First-principles data

| Compound | Symmetry | expt. | Theory | Volume [Å³ per atom] |
|---|---|---|---|---|
| hexagonal Nb3S6Si | P6322 | - | r2SCAN | 18 |
| ZrMnAl | Imma | - | r2SCAN | 17 |
| Cu5AlGe | P4/mmm | - | r2SCAN | 13 |
| tetragonal AgGa2Se4 | I-4 | - | r2SCAN+rVV10 | 25 |
| orthorhombic La3Ni2Zn9 | Immm | - | r2SCAN | 18 |
| monoclinic KGdP2O7·2H2O | P21/c | - | r2SCAN | 12 |
| monoclinic Br6InKSn2 | C2/c | - | r2SCAN+rVV10 | 33 |
| BaY2Se3 | P-3m1 | - | r2SCAN+rVV10 | 27 |
| monoclinic MoO7P2 | P21 | MoO7P2 (Pa-3): volume 12.53 Å³/atom (diffraction) | r2SCAN+U | 14 |
| orthorhombic In2Sc5Zr | Pbam | - | r2SCAN | 23 |
| hexagonal Ga3La3NiSn2 | P-62m | - | r2SCAN | 25 |
| orthorhombic EuMgPb | Pnma | - | r2SCAN | 29 |
| C17H14FNO3 | P21 | - | r2SCAN+rVV10 | 10 |
| rhombohedral CrLi3Pu3S8 | R-3m | - | r2SCAN | 21 |
| monoclinic I4NaPt | C2/m | - | r2SCAN+rVV10 | 33 |
| monoclinic AuMg16Zn12 | Cm | - | r2SCAN | 18 |
| monoclinic KNiS3Sc | P21/m | - | r2SCAN | 23 |
| tetragonal F6Fr2KNi | I4/mmm | - | r2SCAN+U | 18 |
| monoclinic PaRb2ScSe4 | P2/m | - | r2SCAN+rVV10 | 29 |
| monoclinic As3C3Hf4Mo2 | C2/c | - | r2SCAN | 15 |
| tetragonal In2MgZn | P4/mmm | - | r2SCAN | 21 |
| trigonal FeO9Sn2Sr3 | P-3m1 | - | r2SCAN+U | 13 |
| cubic AgAuSc2 | Fm-3m | - | r2SCAN | 20 |
| monoclinic FeNi3O16P4 | Pm | - | r2SCAN+U | 11 |